Computed values

r2SCAN predicts that AcFeO6Br in P312 (remark: doubtful: the run may have ended in a false, metastable or unconverged electronic or spin state) has an electronic DOS in a window of about ±0.2 eV centered on the Fermi energy of 0.441 states/eV per atom, a spin polarization around the Fermi energy of -4.64 % and a highest spin moment of any atom of 2.725 μ_B.
mTASK gives NbRh4Al5 in No. 123 an electronic DOS in a window of about ±0.2 eV centered on the Fermi energy of 0.262 states/eV per atom.
r2SCAN gives tungsten dioxide (WO2) in No. 225 an electronic DOS in a window of about ±0.2 eV centered on the Fermi energy of 1.543 states/eV per atom, an average Fermi velocity of 1.927 10⁵ m/s, a modulus of rigidity (Hill average) of 27.81 GPa, a Young's modulus (Voigt–Reuss–Hill average) of 81.13 GPa, a stiffness matrix element C11 of 327.8 GPa and a stiffness matrix element C12 of 324.9 GPa.
LDA gives RbOsOBr4 in No. 12 (on the lattice of KOsOBr4) (remark: doubtful: the average over energy may be far from the value at the Fermi level itself, and can even change the other way) an electronic DOS in a window of about ±0.2 eV centered on the Fermi energy of 0.943 states/eV per atom.
SOGGA predicts that V3PtB4 in No. 47 has an electronic DOS in a window of about ±0.2 eV centered on the Fermi energy of 0.801 states/eV per atom.
PBEsol gives BaPd2P2 in C2/m (at 3 GPa) (remark: doubtful) an electronic DOS in a window of about ±0.2 eV centered on the Fermi energy of 0.462 states/eV per atom.
WC gives Pd2AsTe in No. 187 an electronic DOS in a window of about ±0.2 eV centered on the Fermi energy of 0.532 states/eV per atom and an average Fermi velocity of 5.841 10⁵ m/s.
PBEsol gives YCrPd6 in No. 123 (remark: not the ground state) an electronic DOS in a window of about ±0.2 eV centered on the Fermi energy of 1.064 states/eV per atom, a spin polarization around the Fermi energy of 45.35 %, a highest spin moment of any atom of 2.838 μ_B, a MCA energy (positive for easy-axis anisotropy) of -0.002 meV per atom, a magnetocrystalline anisotropy energy density (positive for an easy axis) of -0.023 MJ/m³ and an orbital magnetic moment of the most magnetic element of 0.016 μ_B.
rev-vdW-DF2 gives hafnium ditelluride (HfTe2) in No. 186 (-1.6% biaxial strain in the (0001) plane) an electronic DOS in a window of about ±0.2 eV centered on the Fermi energy of 0.316 states/eV per atom, a strain energy of 3.488 meV per atom and a mean in-plane stress σ_∥ (positive = tensile) of -1.264 GPa.
AM05 gives RbIn2TiCl6 in No. 146 (+1.5% biaxial strain in the (0001) plane) an electronic DOS in a window of about ±0.2 eV centered on the Fermi energy of 0.698 states/eV per atom, a spin polarization around the Fermi energy of 100 % and a highest spin moment of any atom of 0.954 μ_B.
SCAN+rVV10 gives FePt4Zn in No. 123 (-1.5% biaxial strain in the (001) plane) an electronic DOS in a window of about ±0.2 eV centered on the Fermi energy of 0.470 states/eV per atom, a spin polarization around the Fermi energy of -23.23 %, a highest spin moment of any atom of 3.236 μ_B and a mean in-plane stress σ_∥ (positive = tensile) of -5.440 GPa.
HSE12s gives Ta2W3Mo2 in R-3m (+2% biaxial strain in the (0001) plane, other dimensions held) an electronic DOS in a window of about ±0.2 eV centered on the Fermi energy of 0.354 states/eV per atom, a strain energy of 25.21 meV per atom and a mean in-plane stress σ_∥ (positive = tensile) of 11.85 GPa.
AM05 gives dimanganese boride (Mn2B) in No. 140 (+1.5% uniaxial strain along [100]) an electronic DOS in a window of about ±0.2 eV centered on the Fermi energy of 0.797 states/eV per atom.
TASK gives ReTi2S2Se4 in P3m1 an electronic DOS in a window of about ±0.2 eV centered on the Fermi energy of 0.426 states/eV per atom.
GW (G₀W₀@PBEsol) predicts that dinickel silicide (Ni2Si) in No. 225 has an electronic DOS in a window of about ±0.2 eV centered on the Fermi energy of 0.704 states/eV per atom and an average Fermi velocity of 3.932 10⁵ m/s.
vdW-DF-C09 gives LaZrAgN in No. 63 an electronic DOS in a window of about ±0.2 eV centered on the Fermi energy of 0.641 states/eV per atom.
r2SCAN predicts that Mn3Fe2Co in No. 6 has an electronic DOS in a window of about ±0.2 eV centered on the Fermi energy of 0.575 states/eV per atom, a spin polarization around the Fermi energy of -47.16 % and a highest spin moment of any atom of 3.550 μ_B.
PBEsol gives HfNiSi3 in P2/m (+0.8% biaxial strain in the (100) plane) an electronic DOS in a window of about ±0.2 eV centered on the Fermi energy of 0.193 states/eV per atom, a strain energy of 1.900 meV per atom and a mean in-plane stress σ_∥ (positive = tensile) of 2.643 GPa.
optB88-vdW predicts that Al4Co5 in No. 139 (on the lattice of Fe4Co5) has an electronic DOS in a window of about ±0.2 eV centered on the Fermi energy of 1.047 states/eV per atom and a highest spin moment of any atom of 0.943 μ_B.
SCAN+rVV10 predicts that SnSb3 in No. 166 has an electronic DOS in a window of about ±0.2 eV centered on the Fermi energy of 0.416 states/eV per atom.
PBEsol gives U2Pd2Sn in No. 127 an electronic DOS in a window of about ±0.2 eV centered on the Fermi energy of 3.043 states/eV per atom, a spin polarization around the Fermi energy of 75.54 % and a highest spin moment of any atom of 1.834 μ_B. When U2Pd2Sn (P4/mbm) is measured, the ordered moment is 1.89 μB (for U).
rVV10 predicts that Sr4Zn3Ga in No. 25 has an electronic DOS in a window of about ±0.2 eV centered on the Fermi energy of 0.861 states/eV per atom.
TASK predicts that Ag2CuAl4 in No. 160 (-1% biaxial strain in the (0001) plane) (remark: doubtful) has an electronic DOS in a window of about ±0.2 eV centered on the Fermi energy of 0.242 states/eV per atom.
WC predicts that YHfFe2CGe2 in Cm (at 7.5 GPa) has an electronic DOS in a window of about ±0.2 eV centered on the Fermi energy of 0.504 states/eV per atom.